Computed values

At the DFT-PBE level, Sc$_2$Sn$_2$O$_7$ in Fd-3m (12 GPa) shows a mean atomic volume of 11.4 A^3/atom.
According to DFT-PBEsol, K$_4$CuAgP$_2$ in C2/m ((100) plane strained biaxially by +1%) has an a-axis length of 7.437 angstrom, a lattice constant b of 9.854 angstrom, a c-axis lattice parameter of 5.823 angstrom, a density of 3.034 g/cm³, an avg. NN distance r$_{NN}$ of 2.809 angstrom and a distance from potassium to the closest atom in its first coordination shell of 3.338 angstrom.
According to DFT-PBE, SnC$_7$ in P-43m (lattice parameters set to GeC$_7$ values) has a directionally averaged hole effective mass (harmonic mean) of 0.380 mₑ.
According to DFT-PBEsol, Si$_2$AlMo$_2$N$_5$ in R3m has a mean atomic volume of 8.7 A^3/atom.
At the DFT-PBEsol level, Li$_2$TaNbO$_6$ in R-3 ((0001) plane strained biaxially by +1%) shows an out-of-plane strain ε$_⊥$ for the (0001) orientation of -0.722 %.
According to DFT (LDA), Mn3NiN in Pm-3m (+1.5% uniaxial strain along [001], other dimensions held) has a magnetic moment of 1.19 μB per atom.
According to PET-OMat-S (machine-learned potential), PtPdSi$_2$ in P2$_1$/m ((010) plane strained biaxially by -1%) (remark: without LO-TO splitting) has a highest-frequency Γ mode without LO–TO splitting of 392 cm^-1.
At the DFT-PBEsol level, Re2Zn in I4/mmm (on the lattice of Re2Al) shows a lowest zone-centre optic mode frequency (negative when imaginary) of 177.7 cm^-1.
According to DFT-PBEsol, PtIrGe in F-43m has a density of states within about 0.2 eV of the Fermi energy of 0.316 states/eV per atom, an average band velocity magnitude at E$_F$ of 9.702 10⁵ m/s, a ħω_p (directional average) of 7.100 eV and a (ρλ)_avg over directions of 9.756 10⁻¹⁶ Ω m².
At the optB88-vdW level, Pb$_2$ZrSnO$_6$ in P4mm (remark: doubtful: it includes the strain energy of another functional's geometry) shows a formation energy from the elements of -2.17 eV per atom.
According to HSE06@PBE, cubic perovskite calcium hafnate (2 GPa) has a calculated energy gap of 5.35 eV.
According to MACE-MPA-0 (machine-learned potential), HfZr$_3$O$_8$ in R-3m (remark: without LO-TO splitting) has a highest-frequency Γ mode without LO–TO splitting of 647 cm^-1.
According to MACE-MPA-0 (machine-learned potential), InAuO in P4/mmm (remark: without LO-TO splitting) has a highest-frequency Γ mode without LO–TO splitting of 277 cm^-1.
At the DFT-PBE level, Fe$_2$Ni$_3$ in P-3m1 ((0001) plane strained biaxially by -3%) shows an a-axis length of 2.434 angstrom and a distance from nickel to the closest atom in its first coordination shell of 2.434 angstrom.
According to HSE06@PBE, LaYAl$_2$O$_6$ in I-42m (uniaxial strain ε = +1% along [001]) has a calculated direct band gap of 5.379 eV.
At the DFT-r2SCAN level, GeO$_2$ (germanium dioxide) in C222$_1$ (remark: doubtful) shows a directionally averaged hole effective mass (harmonic mean) of 4.193 mₑ.
According to MEAM (force field), B2 PtAl ((001) plane strained biaxially by -1.5%) has a mean atomic volume of 13.9 A^3/atom.
According to DFT-PBE, K4AgAuBi2 in C2/m has a mean atomic volume of 36.6 A^3/atom.
According to DFT-PBE, CuO (cupric oxide) in P4$_2$/mmc ((001) plane strained biaxially by +1.2%) has a density of states within about 0.2 eV of the Fermi energy of 0.542 states/eV per atom and an average band velocity magnitude at E$_F$ of 3.050 10⁵ m/s.
According to GLLB-SC, HfTi$_3$O$_8$ in Cmmm has a calculated energy gap of 4.00 eV.
According to DFT-PBE, Fe2Sb in P4/nmm (on the lattice of Fe2As) has an avg. NN distance r$_{NN}$ of 2.390 angstrom and a ⟨d⟩ from the Sb site to its 9 NNs of 2.597 angstrom.
At the PBE+D3(BJ) level, WS$_3$ (tungsten trisulfide) in P-42$_1$m (0.5 GPa) shows a mean atomic volume of 28.7 A^3/atom.
At the DFT-HSE06 level, a sheet of WMoO6 shows a calculated energy gap of 2.48 eV.
According to MACE-MPA-0+D3(BJ) (machine-learned potential), TiO$_2$ (titanium dioxide) in P3$_1$21 has a formation energy from the elements of -3.09 eV per atom. Measurements on TiO2 (P42/mnm) find a formation enthalpy of -943.9 kJ/mol (298 K, CODATA review of thermochemical data).
According to r2SCAN+D3(BJ)+SOC, Ga4TeSeS2 in P3m1 has an effective mass of electrons of 0.19 mₑ.
According to DFT-PBE, NiCoIn in P63/mmc has a formation energy from the elements of 0.20 eV per atom.
At the DFT-PBE level, MnFe$_2$CoNi$_8$ in Pmm2 (uniaxial strain ε = -2.4% along [010]) shows a magnetic moment of 1.30 μB per atom.
According to DFT-r2SCAN, Pb$_3$Zn$_3$S$_2$Se$_4$ in P4mm has a density of 6.782 g/cm³, an avg. NN distance r$_{NN}$ of 2.530 angstrom, an a-axis length of 4.135 angstrom, a c-axis lattice parameter of 17.15 angstrom and a ⟨d⟩ from the Zn site to its 6 NNs of 2.825 angstrom.
At the DFT-PBEsol level, Ag2NiSn in Fm-3m shows an a-axis length of 6.390 angstrom, a density of 10.01 g/cm³, an avg. NN distance r$_{NN}$ of 2.767 angstrom, a distance from silver to the closest atom in its first coordination shell of 2.767 angstrom and a maximum first-shell bond length around silver of 2.767 angstrom.
According to GW (G0W0 from PBE), TiSiC$_2$ in P3m1 (12 GPa) has a calculated direct band gap of 1.724 eV.
At the DFT-PBEsol level, wurtzite aluminum antimonide in P6$_3$mc ((0001) plane strained biaxially by -4.5%) shows an effective mass of electrons of 0.27 mₑ. As measured, unstrained AlSb (F-43m) has an electron mass of 0.39 m_e (300 K).
At the DFT-PBEsol level, Ga$_3$V$_3$N$_8$ in P-6 ((0001) plane strained biaxially by -1%) shows a mean atomic volume of 12.7 A^3/atom.